compound & space group & experiment & functional & formation energy [eV per atom] \\
\hline
Ca4CdO5 & I4/m & - & r²SCAN & -2.84 \\
CaGa2Si2As4 & R-3m & - & r2SCAN+rVV10 & -0.43 \\
cubic ordered IrGa$_{0.5}$Al$_{0.5}$ & Fm$\bar{3}$m & - & r2SCAN+rVV10 & -0.72 \\
monoclinic RbDyP$_2$O$_7$ & P2$_1$/c & - & r²SCAN & -2.92 \\
tetragonal YTe$_2$ & P4/nmm & - & r2SCAN+rVV10 & -1.38 \\
orthorhombic YTaNb$_2$O$_6$ & Amm2 & - & r²SCAN & -2.99 \\
rhombohedral LuV(BO$_3$)$_2$ & R$\bar{3}$ & - & r2SCAN+U & -3.02 \\
WRe3Ru2B9 & P63mc & - & r²SCAN & -0.38 \\
tetragonal SrRh$_2$Sb$_2$ & P4/nmm & - & r²SCAN & -0.78 \\
L10 NiPd & P4/mmm & - & r²SCAN & 0.04 \\
monoclinic selenium dioxide & P2$_1$ & SeO2 (tetragonal, P42/mbc): formation enthalpy -225.4 kJ/mol (298.15 K) & r2SCAN+rVV10 & -0.70 \\
cubic CaHfF$_6$ & Fm$\bar{3}$m & - & r2SCAN+rVV10 & -4.14 \\
tetragonal germanium diselenide & I4$_1$/acd & GeSe2 (P21/c): formation enthalpy -102 kJ/mol (by combustion calorimetry in fluorine) & HSE06+D3 & -0.18 \\
Al9Bi2Sb9 & R3m & - & r²SCAN & -0.21 \\
PdZn5 & P-62m & - & r²SCAN & -0.25 \\
ScBeZn & P-6m2 & - & r²SCAN & -0.23 \\